Simulation summary

An isolated sheet of NbS2 (P-3m1, no. 164) (4 layers) was studied in PBE+D3(BJ), where its electron work function equals 5.38 eV.
MoIrO5(010) surface (Amm2, no. 38) (9.8 Å film) was studied in revPBE, where its electron work function equals 5.05 eV.
Within DFT-PBE, a slab model of the (111) surface of Ti (about 14 Å thick) is found to have an electron work function of 4.48 eV.
Within DFT-PBE, NiCoFe2(010) surface (Cm, no. 8) (7.5 Å film) is found to have an electron work function of 4.16 eV.
Within DFT-PBE, MoGeSi(001) surface (Cmcm, no. 63) (9.3 Å film) is found to have an electron work function of 4.25 eV.
An isolated sheet of MoTaTe4 was studied in DFT-r2SCAN, where its electron work function equals 5.08 eV.
A (001) film of TiGeSi (about 9 Å thick (on the ordered crystal's own axes), with V for the outermost Ge) was studied in DFT-PBEsol, where its electron work function equals 4.43 eV.
Within rev-vdW-DF2, the (100) surface of TaNbRu2 (P2/m) (13.5 Å film) is found to have an electron work function of 4.65 eV.
Within DFT (LDA), AlPdHf(110) surface (F-43m, no. 216) (4.3 Å film) is found to have an electron work function of 4.20 eV.
Within DFT-PBE, B1 ScP(001) surface (13.3 Å film) is found to have an electron work function of 4.40 eV.
Within DFT-r2SCAN, the (0001) surface of D019 Ti3Ga (P63/mmc) (11.5 Å film) is found to have an electron work function of 4.14 eV.
An isolated sheet of graphite (C) (P63/mmc, no. 194) (1 layer) was studied in r2SCAN+rVV10 (remark: doubtful), where its electron work function equals 4.28 eV. Experimentally, C (graphene monolayer, P63/mmc) has a work function of 4.65 eV (monolayer, ultraviolet photoemission spectroscopy).
Within DFT (LDA), a slab model of the (100) surface of WTa (about 11 Å thick, with Nb for the outermost Ta) is found to have an electron work function of 4.22 eV.
Within DFT-PBE, W3Ge2Si4(010) surface (Fmm2, no. 42) (13.9 Å film) is found to have an electron work function of 4.33 eV.
The (11-20) surface of BaAgAs (P63/mmc) (6.8 Å film) was studied in DFT-PBEsol, where its electron work function equals 3.67 eV.
Within r2SCAN+rVV10, W(111) surface (3.6 Å film) is found to have an electron work function of 4.34 eV. Measurements on it find a work function of 4.45 eV (bcc, single crystal, (111) face, contact potential difference).